With DFT (LDA), we obtain for ZrOHCl (Pmm2, No. 25) a density of states N(E) averaged over approximately EF ± 0.2 eV of 0.612 states/eV per atom and an average vF of 2.212 10⁵ m/s.
Calculations on Ti2Ta3C5 (C2/m, No. 12) (-0.75% uniaxial deformation along [010]) with DFT (r2SCAN) yield a longest Ta–X distance (X = first-shell neighbor) of 2.243 Å and a mean ε_trans of 0.119 %.
With MEAM (force field), we obtain for CuCo2 (P-3m1, No. 164) (under biaxial strain of +2% in the (0001) plane) a volume of 11.6 Å³ per atom.
With DFT-PBE, we obtain for A15 BiNb3 (remark: doubtful) a density of states N(E) averaged over approximately EF ± 0.2 eV of 0.437 states/eV per atom.
With PBEsol+D3(BJ)+SOC, we obtain for TiHfO4 (F-43m) (-0.5% biaxial strain in the (001) plane) a strain energy of 0.236 meV per atom and an average in-plane stress (σxx + σyy)/2 (tensile > 0) of -0.277 GPa.
With RPBE, we obtain for ordered Zr0.5Hf0.5O2 (P-4m2, No. 115) (under biaxial strain of +1% in the (001) plane) a volume of 11.9 Å³ per atom.
With PBE+D3(BJ), we obtain for GaCuBr4 (P2/m, No. 10) a bulk modulus B0 of 24 GPa.
Calculations on WSeTe (Cm, No. 8) (under biaxial strain of -1.6% in the (001) plane) with rVV10 yield a longest Te–X distance (X = first-shell neighbor) of 2.769 Å and a strain perpendicular to the (001) plane of 0.609 %.
Calculations on BaTiO3 (Amm2) (+2% biaxial strain in the (001) plane) with MACE-MPA-0 (machine-learned potential) yield a volume of 13.9 Å³ per atom. In the lab, unstrained BaTiO3 (Amm2) shows a volume of 12.85 Å³/atom (diffraction).
Calculations on WCoAl2 (P4/mmm) with DFT-PBE yield a theoretical energy band gap of 0.00 eV.
With DFT-PBEsol, we obtain for SnHfSr2O6 (I4/m, No. 87) (under biaxial strain of -3% in the (001) plane) a cell length a of 5.531 Å, a cell length c of 8.396 Å, a density of 7.350 g/cm³, a mean NN distance of 2.136 Å, a shortest Sr–neighbor distance in the first coordination shell of 2.555 Å and a longest Sr–X distance (X = first-shell neighbor) of 2.765 Å.
With AM05, we obtain for TaAlPb2O6 (Fm-3m, No. 225) (fixed Ba2AlTaO6 cell) (remark: without LO-TO splitting) an ω_max(Γ) of 773 cm^-1.